Calculated properties

We ran GGA-PBEsol on BaSr2As2 in P-3m1 (remark: without LO-TO splitting) and found that its highest-frequency Γ mode without LO–TO splitting is 156 cm⁻¹. When monoclinic NO2 in P21/c (at 4 GPa) is calculated with rVV10 (remark: without LO-TO splitting), the highest-frequency Γ mode without LO–TO splitting is 1697 cm⁻¹. When NO2 (Im-3) at ambient pressure is measured, the highest zone-centre phonon is 1724 cm⁻¹ (Raman). When Rb3AuI2 in Immm is calculated with r²SCAN (remark: without LO-TO splitting), the highest-frequency Γ mode without LO–TO splitting is 87 cm⁻¹. When MgTiCuZn in F-43m is calculated with HSE (remark: without LO-TO splitting), the highest-frequency Γ mode without LO–TO splitting is 286 cm⁻¹. We ran GGA-PBEsol on Ga6P2As3Sb in P-4m2 (+1% equibiaxial strain in (001)) (remark: without LO-TO splitting) and found that its highest-frequency Γ mode without LO–TO splitting is 345 cm⁻¹. When ScGaAl2N4 in Cm is calculated with GGA-PBEsol (remark: without LO-TO splitting), the highest-frequency Γ mode without LO–TO splitting is 706 cm⁻¹. When CsCuI2 in P4/nmm is calculated with GGA-PBEsol (remark: without LO-TO splitting), the highest-frequency Γ mode without LO–TO splitting is 163 cm⁻¹. We ran GGA-PBEsol on V4Mo3W in Fmmm (remark: without LO-TO splitting) and found that its highest-frequency Γ mode without LO–TO splitting is 312 cm⁻¹. When Pb2GeSi7 in Imm2 is calculated with r²SCAN (remark: without LO-TO splitting), the highest-frequency Γ mode without LO–TO splitting is 463 cm⁻¹. We ran GGA-PBEsol on gallium(III) antimonide-I (sheared by +3.6% between the [001] and [110] axes) (remark: without LO-TO splitting) and found that its highest-frequency Γ mode without LO–TO splitting is 223 cm⁻¹. Experiment gives GaSb (F-43m) a highest zone-centre phonon of 226 cm⁻¹ (by Raman scattering, on a bulk sample). When MgSeO4 (magnesium selenate) in I-4 is calculated with GGA-PBEsol (remark: without LO-TO splitting), the highest-frequency Γ mode without LO–TO splitting is 885 cm⁻¹. We ran GGA-PBEsol on WV2C2 in R-3m (in the unit cell of TiV2C2) (remark: without LO-TO splitting) and found that its highest-frequency Γ mode without LO–TO splitting is 677 cm⁻¹. When NaCdIrH6 in F-43m (under 5 GPa) is calculated with GGA-PBEsol (remark: without LO-TO splitting), the highest-frequency Γ mode without LO–TO splitting is 2110 cm⁻¹. We ran r²SCAN on MgB2GeO6 in R-3 (under biaxial strain of +4.5% in the (11-20) plane, other dimensions fixed) (remark: without LO-TO splitting) and found that its highest-frequency Γ mode without LO–TO splitting is 1210 cm⁻¹. We ran PET-OMAD-S (machine-learned potential) on MgCdTe2 in I-42d (remark: without LO-TO splitting) and found that its highest-frequency Γ mode without LO–TO splitting is 251 cm⁻¹. When VW2 in I4/mmm is calculated with GGA-PBEsol (remark: without LO-TO splitting), the highest-frequency Γ mode without LO–TO splitting is 308 cm⁻¹. When Cs2SnHgBr6 in R-3 is calculated with MACE-MPA-0+D3(BJ) (machine-learned potential) (remark: without LO-TO splitting), the highest-frequency Γ mode without LO–TO splitting is 130 cm⁻¹. When LaRh2NiB in P4/mmm is calculated with GGA-PBEsol (remark: without LO-TO splitting), the highest-frequency Γ mode without LO–TO splitting is 497 cm⁻¹. We ran HSE on LaCu2In3 in P6/mmm (remark: without LO-TO splitting) and found that its highest-frequency Γ mode without LO–TO splitting is 213 cm⁻¹. When Cs2GaCl5 in I4mm is calculated with r2SCAN+D4 (remark: without LO-TO splitting), the highest-frequency Γ mode without LO–TO splitting is 346 cm⁻¹. When LuIn2Al in P4/mmm is calculated with GGA-PBEsol (remark: without LO-TO splitting), the highest-frequency Γ mode without LO–TO splitting is 215 cm⁻¹. We ran optB88-vdW on BaO3 in Aea2 (under 10 GPa) (remark: without LO-TO splitting) and found that its highest-frequency Γ mode without LO–TO splitting is 877 cm⁻¹. We ran PET-OMAD-S (machine-learned potential) on LiIn2SbTe2 in I-4m2 (-1.5% equibiaxial strain in (110)) (remark: without LO-TO splitting) and found that its highest-frequency Γ mode without LO–TO splitting is 347 cm⁻¹. When In2GeTe in I-42d (+0.8% equibiaxial strain in (001)) is calculated with r²SCAN (remark: without LO-TO splitting), the highest-frequency Γ mode without LO–TO splitting is 240 cm⁻¹.